Simulation summary

Ba2CeNbO6 (space group C2/m, No. 12)
functional: DFT (r2SCAN)
average volume per atom: 16 Å³ per atom

Ba3Al2Si3 (space group P-62m, No. 189)
functional: DFT (PBE)
average volume per atom: 30 Å³ per atom

RbSn (space group P4_2/nnm, No. 134)
functional: DFT (r2SCAN)
average volume per atom: 55 Å³ per atom
experiment: RbSn (I41/acd): volume 41.50 Å³/atom (295 K, diffraction)

In2AlP3 (space group Cmc2_1, No. 36)
functional: HSEsol
average volume per atom: 23 Å³ per atom

BaSc2ZrTe6 (space group P312, No. 149)
functional: r2SCAN+rVV10
average volume per atom: 37 Å³ per atom

MnFeSiO4 (space group Imma)
functional: r2SCAN+U
average volume per atom: 10 Å³ per atom

CsYSe2 (space group P63/mmc)
functional: DFT (PBE)
average volume per atom: 33 Å³ per atom

Ni6Fe3Ge3O16 (space group C2, No. 5)
functional: DFT (r2SCAN)
average volume per atom: 10 Å³ per atom

URu3C (space group Pm-3m, No. 221)
functional: r2SCAN+rVV10
average volume per atom: 14 Å³ per atom

ZrAu4 (space group Pnma)
functional: DFT (r2SCAN)
average volume per atom: 18 Å³ per atom

La2CdAl3 (space group P63/mmc)
functional: DFT (r2SCAN)
average volume per atom: 23 Å³ per atom

CsLaAuSb (space group R3m, No. 160)
functional: r2SCAN+rVV10
average volume per atom: 41 Å³ per atom

Ti4Ta3V (space group Im-3m, No. 229), ISPIN = 1
functional: DFT (r2SCAN)
average volume per atom: 17 Å³ per atom

hollandite-type MnO2
functional: r2SCAN+U
average volume per atom: 11 Å³ per atom
experiment: volume 11.43 Å³/atom (diffraction)

Lu2ScTe3 (space group R-3, No. 148)
functional: DFT (r2SCAN)
average volume per atom: 27 Å³ per atom

K5Na3O4 (space group Amm2)
functional: hybrid DFT (HSE06)
average volume per atom: 19 Å³ per atom

RbLiMnO2 (space group P-4m2, No. 115)
functional: DFT (r2SCAN)
average volume per atom: 16 Å³ per atom

MnTa3S6 (space group P6322)
functional: r2SCAN+rVV10
average volume per atom: 18 Å³ per atom

ScMgIn (space group P3m1, No. 156)
functional: DFT (r2SCAN)
average volume per atom: 22 Å³ per atom

Na3SbS4 (space group I-43m)
functional: DFT (PBE)
average volume per atom: 24 Å³ per atom
experiment: Na3SbS4 (P-421c): volume 23.39 Å³/atom (diffraction)

Cu2ZnTcO6 (space group P-1, No. 2)
functional: DFT (r2SCAN)
average volume per atom: 14 Å³ per atom

Tl3TaS4 (space group I-43m, No. 217)
functional: vdW-DF-cx
average volume per atom: 28 Å³ per atom
experiment: volume 28.20 Å³/atom (diffraction)

K2Co2O5 (space group R32, No. 155)
functional: r2SCAN+U
average volume per atom: 19 Å³ per atom

TaOsSb (space group F-43m, No. 216)
functional: DFT (r2SCAN)
average volume per atom: 20 Å³ per atom

MgTa3H6 (space group P-3m1, No. 164)
functional: DFT (r2SCAN)
average volume per atom: 9 Å³ per atom

MnGeN2 (space group Pna21)
functional: DFT (r2SCAN)
average volume per atom: 12 Å³ per atom

Th3IrAs2 (space group P4/nmm, No. 129)
functional: DFT (r2SCAN)
average volume per atom: 27 Å³ per atom

GdCoSn (space group Pnma, No. 62)
functional: DFT (PBE)
average volume per atom: 20 Å³ per atom

NaSbS2 (space group Fd-3m, No. 227)
functional: DFT (r2SCAN)
average volume per atom: 23 Å³ per atom
experiment: NaSbS2 (P-1): volume 23.95 Å³/atom (diffraction)

Bi9I2 (space group P2_1/m, No. 11)
functional: r2SCAN+rVV10
average volume per atom: 37 Å³ per atom
experiment: volume 36.59 Å³/atom (diffraction)

Pb2Pt5O12 (space group R-3, No. 148)
functional: r2SCAN+rVV10
average volume per atom: 15 Å³ per atom

K2PtP2 (space group Cmcm, No. 63)
functional: DFT (r2SCAN)
average volume per atom: 26 Å³ per atom